formula; space group; system; theory; remark; result; measured
monoclinic Al1 Bi1 O3; C2/m; cell parameters taken from ScBiO3; DFT-PBEsol; -; CBM effective mass 0.81 m0; -
tetragonal Mg2 P2 Sr1; I4/mmm; cell parameters taken from BaMg2P2; hybrid DFT (HSE06); -; CBM effective mass 0.30 m0; -
tetragonal C2 Mn2 Y1; I4/mmm; ISPIN = 1; PBEsol+SOC; -; "density of states within about 0.4 eV of the Fermi energy 0.892 states/eV per atom; energy referenced to the solution from a ferromagnetic initial guess 9.73 meV per Mn atom"; -
Sr4Ca4Mg3Ag; P1; at 2 GPa; DFT-PBEsol; doubtful: the cells may differ in a second way, such as a distortion that only some of them made, so their differences needn't come from the stated change; V/N 33 Å^3/atom; -
FeSi2; Cmce; -1% biaxial strain in the (010) plane; DFT-PBEsol; -; calculated VBM–CBM gap 0.8 eV; unstrained FeSi2 (beta (orthorhombic), Cmce): band gap 0.81 eV (single crystal, 4 K, optical transmission)
rhombohedral Au1 Ga1 Se2; R-3m; -; rev-vdW-DF2; -; formation energy from the elements -0.2 eV atom⁻¹; -
cubic Al1 Ba2 O6 Sb1; Fm-3m; -; DFT-PBEsol; -; formation energy from the elements -2.6 eV atom⁻¹; -
1T-HfS2; P-3m1; -; r2SCAN+D3(BJ); -; CBM effective mass 0.61 m0; -
monoclinic Co1 Fe1; C2/m; +3% biaxial strain parallel to (001); EAM (force field); doubtful: this method may have relaxed the cell to another structure than the given one; "energy relative to the unstrained structure -12.50 meV/atom; half-trace of the in-plane stress tensor (compression negative) -1.656 GPa"; -
Zr2TiPtSe8; P2/m; -; rev-vdW-DF2; -; calculated VBM–CBM gap 0.0 eV; -
Au; Fm-3m; +0.75% biaxial strain in the (111) plane; rSCAN; doubtful; energy relative to the unstrained structure 0.192 meV/atom; -
LaPt4Al2; I4/mmm; -; BEEF-vdW; -; formation energy from the elements -1.0 eV atom⁻¹; -
NiPtAg12; P-1; -; DFT-PBEsol; -; V/N 16 Å^3/atom; -
tetragonal Al4 Ru5 W1; P4/mmm; pressurized to 5 GPa; DFT-PBEsol; -; density of states within about 0.2 eV of the Fermi energy 0.706 states/eV per atom; -
tetragonal Ce1 Co1 Ir1 Si2; I-4m2; -; DFT-PBEsol; -; V/N 16 Å^3/atom; -
triclinic Al5 Co2 Ir2 Ni1; P-1; P-1 ordering; DFT-PBEsol; -; "density of states within about 0.4 eV of the Fermi energy 0.430 states/eV per atom; total energy with respect to the Cm-ordered phase -7.702 meV/atom"; -
tetragonal Al3 Co2 Ni1; P4/mmm; -; DFT-PBEsol; -; density of states within about 0.2 eV of the Fermi energy 0.566 states/eV per atom; -
tetragonal In2 Mg1 N4 Si1; I-42m; -; DFT-PBEsol; -; CBM effective mass 0.18 m0; -
Rb4TeSSe4; Cm; +2.4% biaxial strain in the (100) plane; hybrid DFT (HSE06); -; calculated minimum vertical band gap 1.774 eV; -
monoclinic Mn1 Te4 Ti1; C2/m; pressurized to 6 GPa; r2SCAN+rVV10; -; "lattice constant a 13.62 Å; b-axis lattice constant 3.734 Å; lattice constant c 6.383 Å; ρ 7.080 g cm⁻³; average nearest-neighbor distance ⟨d_NN⟩ 2.680 Å; d_min(Ti–first shell) 2.706 Å"; -
hexagonal Br1 Cu2 N1; P-6m2; -; DFT-PBEsol; -; V/N 16 Å^3/atom; -
Nb3S2; I4/mmm; -; DFT (r2SCAN); -; calculated VBM–CBM gap 0.0 eV; -
monoclinic C2H5Cl; P21/c; pressurized to 2 GPa; B3PW91; -; calculated minimum vertical band gap 7.485 eV; -
BaSrAl4S4Se4; C222; -; hybrid DFT (HSE06); -; calculated minimum vertical band gap 4.399 eV; -
HfSe; P63/mmc; -; SOGGA; -; formation energy from the elements -1.2 eV atom⁻¹; -
monoclinic C6 N6 O3; P21; pressurized to 4 GPa; r2SCAN+D3(BJ); -; "lattice constant a 5.170 Å; b-axis lattice constant 7.587 Å; lattice constant c 8.446 Å; ρ 2.115 g cm⁻³; average nearest-neighbor distance ⟨d_NN⟩ 1.254 Å; d_min(N–first shell) 1.150 Å"; C6 N6 O3 (P21): a = 6.093, b = 7.504, c = 9.297 Å (293 K, on the paper's own axes)
hexagonal ZrO; P-62m; -; DFT (r2SCAN); -; "lattice constant a 5.286 Å; lattice constant c 3.195 Å; ρ 6.910 g cm⁻³; average nearest-neighbor distance ⟨d_NN⟩ 2.185 Å"; -
rhombohedral Cu1 S2 Sc1; R-3m; -; TASK; -; calculated VBM–CBM gap 1.9 eV; Cu1 S2 Sc1 (P3m1): band gap 2.05 eV (powder, diffuse reflection spectroscopy)
monoclinic La2 Li3 O6 Y1; C2/m; -; mBJ; -; calculated VBM–CBM gap 5.3 eV; -
tetragonal Ag4 Al1 Ca5; P4/mmm; -; PET-OMAD-S (machine-learned potential); -; "elastic stiffness c44 27.11 GPa; Poisson's ratio (Voigt–Reuss–Hill average) 0.287; longitudinal wave velocity of the polycrystalline aggregate 3.855 km s⁻¹; transverse acoustic velocity v_T in polycrystalline form 2.108 km s⁻¹; Debye temperature Θ_D from the average sound velocity 241.7 K"; -
monoclinic Pt3 S3 Se5 Sn1; Pm; -; rev-vdW-DF2; -; density of states within about 0.4 eV of the Fermi energy 0.190 states/eV per atom; -
rhombohedral Ni2 O6 Sn1 Zr1; R3; antiferromagnetic order between adjacent (0001) planes; DFT (r2SCAN); -; "ρ 6.304 g cm⁻³; average nearest-neighbor distance ⟨d_NN⟩ 2.041 Å"; -